HSE06 hybrid DFT run on Ca₂La₂CuAgP₄ [Cm] finished: theoretical lowest direct bandgap = 0.818 eV
GGA-PBEsol run on Sr3V2O8 [R-3m], -3.6% biaxial strain in the (0001) plane, other dimensions held (remark: without LO-TO splitting) finished: ω_max(Γ) = 917 cm^-1
GGA-PBEsol run on Ba₂Ag₂S₃O [Fmmm] finished: S-wave velocity of the polycrystalline material = 2.287 km/s, Debye temperature from elastic wave velocities = 266.8 K
LAK run on silver gallium selenide AgGaSe₂ [P4̄m2] finished: formation enthalpy = -0.56 eV atom⁻¹; vs measured: AgGaSe2 (I-42d): formation enthalpy = -239.4 kJ/mol (298 K, EMF)
GGA-PBEsol run on magnesium niobium antimonide MgNbSb [P4/nmm] finished: formation enthalpy = -0.27 eV atom⁻¹
PET-MAD-S 1.6 (machine-learned potential) run on RbCsGaF5 [Pmmm] (remark: without LO-TO splitting) finished: ω_max(Γ) = 512 cm^-1
WC run on intermetallic TaPt₂ [Immm] (remark: doubtful: it includes the strain energy of another functional's geometry) finished: relative energy vs. the I4/mmm polymorph = -15.54 meV per atom
vdW-DF2 run on rubidium potassium iodide RbK₂I₃ [P3̄m1] finished: theoretical VBM–CBM gap = 3.49 eV
GGA-PBEsol run on BaRhO₆I [P312] finished: lowest optical phonon frequency at Γ (imaginary shown as negative) = 92.71 cm^-1, ε∞ (isotropic average) = 5.650, long-wavelength refractive index n∞ averaged over polarisation directions = 2.377, birefringence n∥ − n⊥ relative to the optic axis = -0.711
r2SCAN meta-GGA run on indium titanium fluoride In₂TiF₆ [C2/m], shear strain of +4.5% between the [001] and [010] directions (remark: doubtful: it relaxed to a cell whose proportions differ from the given one's by over 8%) finished: lowest optical phonon frequency at Γ (imaginary shown as negative) = 24.60 cm^-1, ε∞ (isotropic average) = 3.612, long-wavelength refractive index n∞ averaged over polarisation directions = 1.901
HSE06 hybrid DFT run on ringwoodite (Mg₂SiO₄), +3% isotropic strain within the (110) plane finished: theoretical lowest direct bandgap = 6.322 eV; vs measured: unstrained Mg2SiO4 (forsterite, Pnma): band gap = 7.8 eV
DD-RSH-CAM run on Ge₂N₂O [Cmc2₁], -0.8% isotropic strain within the (001) plane finished: theoretical lowest direct bandgap = 5.988 eV
r2SCAN meta-GGA run on intermetallic VWPt₂ [C2/m] finished: volume per atom = 14.7 A^3/atom
r2SCAN+SOC run on intermetallic Cu₂InGa [P4/mmm] finished: N(E) within ~0.2 eV of EF = 0.329 states/eV per atom
HSE06+D3(BJ) run on Cu₂Ga₂S₃Te [P3m1] finished: formation enthalpy = -0.30 eV atom⁻¹
HSE06 hybrid DFT run on hafnium zirconium oxide HfZrO₄ [Pc] finished: formation enthalpy = -3.62 eV atom⁻¹
r2SCAN meta-GGA run on intermetallic Pt₄Au [I4/m] finished: volume per atom = 15.7 A^3/atom
r2SCAN meta-GGA run on InBN2 [P-4m2], at 4.5 GPa finished: cell length a = 2.911 Å, cell parameter along the c axis = 4.640 Å, density = 6.487 g/cm^3, average distance from each atom to its closest neighbor = 1.772 Å, smallest first-neighbour distance of nitrogen = 1.662 Å, maximum first-shell N–neighbour separation r_max = 1.662 Å
HSE06 hybrid DFT run on niobium sulfide Nb₂S₅ [C2/m] finished: theoretical VBM–CBM gap = 0.37 eV
HSE06 hybrid DFT run on orthorhombic tridymite (SiO₂) [C222₁], under uniaxial strain of -0.8% in the [100] direction finished: volume per atom = 15.3 A^3/atom; vs measured: unstrained SiO2 (C2221): volume = 15.08 Å³/atom (diffraction)
HSE06 hybrid DFT run on cobalt aluminum silicide Co₂Al₂Si [P3̄m1] finished: theoretical VBM–CBM gap = 0.00 eV
GGA-PBEsol run on tetragonal MoGe₂, under uniaxial strain of -0.8% in the [001] direction (remark: without LO-TO splitting) finished: ω_max(Γ) = 273 cm^-1
MACE-MPA-0 (machine-learned potential) run on barium lanthanum oxide Ba₃La₄O₉ [R3̄] finished: lowest optical phonon frequency at Γ (imaginary shown as negative) = -182.0 cm^-1
HSE06 hybrid DFT run on BaZnTe₂O₇ [Ama2], -2% isotropic strain within the (001) plane finished: maximum first-shell Ba–neighbour separation r_max = 2.964 Å, strain perpendicular to the (001) plane = 0.780 %
HSE06 hybrid DFT run on In7Al [P-6m2] finished: theoretical VBM–CBM gap = 0.00 eV
r2SCAN meta-GGA run on magnesium vanadium oxide Mg₃V₂O₈ [Cmce], +0.5% isotropic strain within the (100) plane (remark: without LO-TO splitting) finished: ω_max(Γ) = 924 cm^-1
GGA-PBEsol run on LaYLuAlO₆ [R3] finished: ε∞ (isotropic average) = 4.580, long-wavelength refractive index n∞ averaged over polarisation directions = 2.140, birefringence n∥ − n⊥ relative to the optic axis = -0.115
HSE06 hybrid DFT run on Ba₄N₂HI [R3̄m] finished: bulk modulus K = 36 GPa
HSE06+D3(BJ) run on Pt₃STe₄Se [R3] finished: volume per atom = 21.3 A^3/atom
r2SCAN meta-GGA run on intermetallic W₅Cu [P4/mmm] finished: density = 17.86 g/cm^3, average distance from each atom to its closest neighbor = 2.690 Å, cell length a = 3.205 Å, cell parameter along the c axis = 8.895 Å, average of the 14 shortest interatomic distances from the W site = 2.897 Å
r2SCAN+rVV10 run on HfPbGe₂O₈ [Pmmm] finished: formation enthalpy = -2.06 eV atom⁻¹
SCAN+rVV10 run on barium titanium fluoride BaTiF₆ [Fm3̄m] finished: formation enthalpy = -3.92 eV atom⁻¹